DFT results

We ran PBEsol on Lu2O2S (P6_3/mmc) and found that its ε(0) is 13.

We ran r2SCAN0 on ordered Si0.1Ge0.9 (I-4m2) (uniaxial strain ε = -1.6% along [110]) and found that its calculated direct band gap is 1.675 eV, its energy relative to the unstrained structure is 2.058 meV atom⁻¹ and its uniaxial stress (+ tensile, − compressive) is -1.859 GPa.

We ran PBEsol on Cu2InAlTe4 (I-4) and found that its V/N is 28 Å³ per atom.

We ran r²SCAN on KCaScF6 (P-6) and found that its V/N is 12 Å³ per atom.

We ran PBEsol+D3(BJ) on ordered Mg0.5Zn0.5S (P-4m2) (biaxially strained by -1% in the (001) plane) and found that its calculated direct band gap is 2.522 eV.

We ran GW (G0W0 from r2SCAN) on AuPbAs (R3m) and found that its calculated bandgap energy is 0.4 eV.

When YSc5WO12 (P1) (biaxially strained by -2% in the (001) plane) is calculated with HSE06, the calculated bandgap energy is 4.7 eV.

When Pb2Sn2S3Te (Cm) is calculated with HSE06, the V/N is 28 Å³ per atom.

We ran TM on LaGaSeS (Pm) and found that its ΔHf is -1.5 eV atom⁻¹.

We ran MACE-MPA-0 (machine-learned potential) on ordered K0.8Li0.2I (R-3m) and found that its elastic modulus C44 is 8.24 GPa, its VRH Poisson's ratio is 0.349, its speed of sound (longitudinal, polycrystalline) is 2.462 km s⁻¹, its S-wave velocity of the polycrystalline material is 1.184 km s⁻¹ and its Debye temperature from elastic constants is 114.0 K.

When Pd5Sn (R32) (using the Au5Sn cell parameters) is calculated with MACE-MPA-0 (machine-learned potential) (remark: without LO-TO splitting), the highest-frequency Γ mode without LO–TO splitting is 112 cm^-1.

When YSbO3 (R3m) is calculated with vdW-DF-C09, the ΔHf is -2.5 eV atom⁻¹.

We ran PBEsol on AlB3As4 (R3m) (remark: without LO-TO splitting) and found that its highest-frequency Γ mode without LO–TO splitting is 674 cm^-1.

When CaAl2C2 (P-3m1) is calculated with MN12-SX, the calculated bandgap energy is 1.7 eV.

We ran HSE06 on TiNbVW (F-43m) (at 1.5 GPa) and found that its calculated bandgap energy is 0.0 eV.

We ran optB86b-vdW on Bi3SbS4Te2 (Pm) (remark: doubtful: the cell and its end members may not have kept one structure) and found that its E_mix (ref. Bi2S2Te and Sb2S2Te, both R-3m) is -0.373 meV atom⁻¹.

In the lab, AuSn2 (Pbca) shows a band gap of 0 eV (a metal, no gap). We ran r²SCAN on AuSn2 (C2/c) and found that its calculated bandgap energy is 0.0 eV.

We ran SevenNet-0 (machine-learned potential) on Ni2CuIn (P4/mmm) and found that its lowest zone-center optical phonon frequency (negative if imaginary) is 91.44 cm^-1.

When Ag2InBS4 (I-4) is calculated with r²SCAN, the lowest zone-center optical phonon frequency (negative if imaginary) is 27.57 cm^-1, the Tr(κL)/3 at room temperature is 0.730 W/(m·K), the κL (⊥ c, 300 K) is 0.775 W/(m·K), the c-axis component of the lattice thermal conductivity tensor at room temperature is 0.639 W/(m·K) and the orientation-averaged phonon thermal conductivity at room temperature for isotopically pure material is 0.735 W/(m·K).

When Mg0.25Zn0.75O (alloy, wurtzite, P63mc) is measured, the band gap is 3.8 eV (film, 300 K, optical absorption). When ordered Mg0.25Zn0.75O (P3m1) (uniaxial strain ε = +1.5% along [0001]) is calculated with PBE0, the calculated direct band gap is 3.584 eV.

We ran HSE06 on SrNiAuAg (R3m) and found that its ΔHf is -0.2 eV atom⁻¹.

When ZrIr2Zn (P4/mmm) (biaxially strained by +1.5% in the (110) plane) is calculated with HSE12s (remark: without LO-TO splitting), the highest-frequency Γ mode without LO–TO splitting is 221 cm^-1.

When ZrSnPtS6 (P3m1) is calculated with LDA, the calculated direct band gap is 1.204 eV.

When B19 TiAu (Pmma) (+1.5% biaxial strain in the (001) plane) is calculated with PET-OMat-S (machine-learned potential) (remark: without LO-TO splitting), the highest-frequency Γ mode without LO–TO splitting is 192 cm^-1.